Computed values

compound	symmetry	system	method	result	expt.
rhombohedral La3ScO6	R-3, #148	(21-34) facet	HSE06, as a correction to r2SCAN+rVV10	IP_HSE06 5.39 eV; EA (HSE06, most stable surface) -0.29 eV	-
ZrMnAs	Pnma	(101) surface	r2SCAN+rVV10	electron work function 3.7 eV	-
monoclinic AgSn3Te4	P2/c, #13	-	r2SCAN+rVV10	magnetic moment per atom 0.0 μB/atom	-
KNH2	P21/m	-	r2SCAN+rVV10	formation enthalpy -0.5 eV/atom	formation enthalpy -129 kJ/mol (298 K)